Simulation summary

We ran HSE on an oxygen-for-selenium substitution (OSe) in orthorhombic germanium selenide (1 out of 16) and found that its calculated width of the largest electronic gap close to EF is 1.521 eV and its calculated energy separation between the highest filled and lowest empty states is 1.521 eV. Measurements on undoped GeSe (Pnma) find a band gap of 1.0 eV (single crystal, optical absorption). When tetragonal GeLi2MgS4 in I-4 is calculated with r²SCANh, the calculated width of the largest electronic gap close to EF is 4.069 eV and the calculated energy separation between the highest filled and lowest empty states is 4.069 eV. When an indium-for-silicon substitution (InSi) in monoclinic O6Si2Zr in C2/c (1 out of 8) is calculated with DFT-LDA, the calculated width of the largest electronic gap close to EF is 4.572 eV and the calculated energy separation between the highest filled and lowest empty states is 0.018 eV. We ran DSH on a gallium-for-boron substitution (GaB) in h-boron nitride in P6_3/mmc (doped with 12.5% gallium) and found that its calculated width of the largest electronic gap close to EF is 4.839 eV and its calculated energy separation between the highest filled and lowest empty states is 4.839 eV. In experiments on undoped BN (hexagonal, P63/mmc), the band gap is 6.4 eV (approximate). When a neutral lanthanum vacancy defect (VLa) in double perovskite GeLa2MgO6 (supercell of 30 atoms) is calculated with B3LYP, the calculated width of the largest electronic gap close to EF is 4.485 eV, the total magnetization of the cell is 3 μ_B and the largest on-site spin moment is 0.601 μ_B. When monoclinic AgBaInP2 in C2/m is calculated with SCAN+rVV10, the calculated width of the largest electronic gap close to EF is 0.248 eV and the calculated energy separation between the highest filled and lowest empty states is 0.248 eV. When a rhodium-for-tantalum substitution (RhTa) in orthorhombic Ta2O5 (tantalum pentoxide) in Pmmn (doped with 12.5% rhodium) is calculated with GGA-PBEsol (remark: doubtful: the moment doesn't fit the electron count, so bands are partly filled on this k-mesh), the calculated width of the largest electronic gap close to EF is 0.632 eV and the calculated energy separation between the highest filled and lowest empty states is 0.000 eV. As measured, Ta2O5 (phase not stated) has a band gap of 4.0 eV (n-type). When a neutral rubidium vacancy defect (VRb) in orthorhombic As2GeRb2 in Ibam (supercell of 30 atoms) is calculated with GGA-PBEsol, the calculated width of the largest electronic gap close to EF is 0.874 eV and the calculated energy separation between the highest filled and lowest empty states is 0.000 eV. When substitutional tin (SnB) (6-fold site) in alpha-rhombohedral boron (1 out of 48) is calculated with r²SCAN+rVV10, the calculated width of the largest electronic gap close to EF is 1.023 eV and the calculated energy separation between the highest filled and lowest empty states is 0.000 eV. Measurements on undoped B (β, R-3m) find a band gap of 1.5 eV (300 K). We ran r²SCAN+D4 on a neutral Ag vacancy in Na2AgSbBr6 in R3 (40-atom cell) and found that its calculated width of the largest electronic gap close to EF is 2.126 eV and its calculated energy separation between the highest filled and lowest empty states is 0.000 eV. When orthorhombic LaMgNO in Pca2_1 is calculated with DD-r²SCANH, the calculated width of the largest electronic gap close to EF is 3.065 eV and the calculated energy separation between the highest filled and lowest empty states is 3.065 eV. When a tellurium-for-scandium substitution (TeSc) in perovskite yttrium scandate (1 out of 8) is calculated with HSE (remark: doubtful: the cell may not be fully relaxed), the calculated width of the largest electronic gap close to EF is 1.622 eV, the calculated energy separation between the highest filled and lowest empty states is 1.259 eV and the largest on-site spin moment is 0.212 μ_B. When YScO3 (phase not stated) is measured, the band gap is 5.8 eV (film, co-sputtered on Ge). When orthorhombic ordered Cs0.2Rb0.8Br in Immm is calculated with HISS, the calculated width of the largest electronic gap close to EF is 5.938 eV and the calculated energy separation between the highest filled and lowest empty states is 5.938 eV. When a palladium-for-silver substitution (PdAg) in orthorhombic AgC4N3 (silver tricyanomethanide) in Ima2 (1 out of 4) is calculated with HSE06+D3(BJ) (remark: doubtful), the calculated width of the largest electronic gap close to EF is 2.401 eV. We ran HISS on a tantalum-for-tungsten substitution (TaW) (site 1 of 2) in rhombohedral Mg3O6W in R-3 (1 out of 4) and found that its calculated width of the largest electronic gap close to EF is 5.159 eV, its calculated energy separation between the highest filled and lowest empty states is 0.026 eV, its total magnetization of the cell is 1 μ_B and its largest on-site spin moment is 0.110 μ_B. When a fluorine-for-oxygen substitution (FO) (site 2 of 4) in monoclinic O8SnTi3 in P2 (1 out of 32) is calculated with HSE, the calculated width of the largest electronic gap close to EF is 3.946 eV and the calculated energy separation between the highest filled and lowest empty states is 0.000 eV. We ran HSE on a chlorine-for-bromine substitution (ClBr) (site 1 of 5) in monoclinic Br9CsHf2 in P2/c (doped with 2.78% chlorine) and found that its calculated width of the largest electronic gap close to EF is 4.316 eV and its calculated energy separation between the highest filled and lowest empty states is 4.316 eV. We ran HSE on a neutral oxygen vacancy defect (VO) (3-fold site) in tetragonal Hf2NbO8Sc in I-4 (supercell of 24 atoms) and found that its calculated width of the largest electronic gap close to EF is 2.629 eV, its calculated energy separation between the highest filled and lowest empty states is 1.599 eV, its total magnetization of the cell is 2 μ_B and its largest on-site spin moment is 0.560 μ_B. When a tellurium-for-selenium substitution (TeSe) in orthorhombic AgNbO7Se2 in Cmcm (1 out of 8) is calculated with r²SCAN+D3(BJ), the calculated width of the largest electronic gap close to EF is 1.796 eV and the calculated energy separation between the highest filled and lowest empty states is 1.796 eV. In the lab, undoped AgNbO7Se2 (Cmcm) shows a band gap of 3.12 eV (powder, 295 K, diffuse reflectance). When a tellurium-for-sulfur substitution (TeS) (next to 4 Cd) in tetragonal BeCd4S5 in I-4 (1 out of 15) is calculated with DSH, the calculated width of the largest electronic gap close to EF is 2.775 eV and the calculated energy separation between the highest filled and lowest empty states is 2.775 eV. We ran HSE on a tin-for-antimony substitution (SnSb) (next to 4 Ga) in tetragonal ordered In0.2Ga0.8As0.4Sb0.6 in I-4m2 (1 out of 15) and found that its calculated width of the largest electronic gap close to EF is 0.339 eV and its calculated energy separation between the highest filled and lowest empty states is 0.000 eV. When neutral selenium on the sulfur site (SeS) (site 2 of 4) in trigonal ordered Hg0.25Zn0.75S0.5Se0.5 in P3m1 (supercell of 48 atoms) is calculated with HSEsol, the calculated width of the largest electronic gap close to EF is 0.992 eV and the calculated energy separation between the highest filled and lowest empty states is 0.992 eV. When a silicon-for-magnesium substitution (SiMg) in zinc-blende magnesium selenide in F-43m (doped with 3.7% silicon) is calculated with HSE, the calculated width of the largest electronic gap close to EF is 1.651 eV and the calculated energy separation between the highest filled and lowest empty states is 1.651 eV. In the lab, undoped MgSe (zinc blende, F-43m) shows a band gap of 4.05 eV (300 K). We ran evGW0@r²SCAN on a phosphorus-for-oxygen substitution (PO) in orthorhombic ClKO2 in Cmcm (doped with 6.25% phosphorus) (remark: doubtful) and found that its calculated width of the largest electronic gap close to EF is 3.451 eV. We ran DD-PBE0 on Zn substituting for In in InGaSeTe in P63mc (1 in 8) (remark: doubtful) and found that its calculated width of the largest electronic gap close to EF is 0.622 eV, its total magnetization of the cell is 0.500 μ_B and its largest on-site spin moment is 0.055 μ_B. When triclinic CdPb3Sn3Te7 in P1 is calculated with WC, the calculated width of the largest electronic gap close to EF is 0.275 eV and the calculated energy separation between the highest filled and lowest empty states is 0.275 eV. We ran GGA-PBEsol on Ge substituting for As in BaNi2As2O8 in R-3 (1 in 8) and found that its calculated width of the largest electronic gap close to EF is 0.916 eV and its calculated energy separation between the highest filled and lowest empty states is 0.063 eV. We ran r²SCAN0 on Al substituting for In in Sc3InGaN5 in Imm2 (1 in 5) (remark: doubtful: the cell isn't fully relaxed) and found that its calculated width of the largest electronic gap close to EF is 3.136 eV and its calculated energy separation between the highest filled and lowest empty states is 3.136 eV. We ran r²SCAN+D4 on Cd substituting for Si in Ba3SiO5 in I4/mcm (1 in 4) and found that its calculated width of the largest electronic gap close to EF is 3.967 eV and its calculated energy separation between the highest filled and lowest empty states is 0.000 eV. When a mercury-for-thallium substitution (HgTl) in monoclinic I4In2RbTl in P2/m (1 out of 4) is calculated with HSE, the calculated width of the largest electronic gap close to EF is 1.994 eV and the calculated energy separation between the highest filled and lowest empty states is 0.000 eV. When orthorhombic ordered Ge0.1875Si0.8125 in Pmm2 is calculated with GGA-PBEsol, the calculated width of the largest electronic gap close to EF is 0.326 eV and the calculated energy separation between the highest filled and lowest empty states is 0.326 eV. We ran HSE on orthorhombic ordered In0.75Al0.25As in Amm2 and found that its calculated width of the largest electronic gap close to EF is 0.867 eV and its calculated energy separation between the highest filled and lowest empty states is 0.867 eV.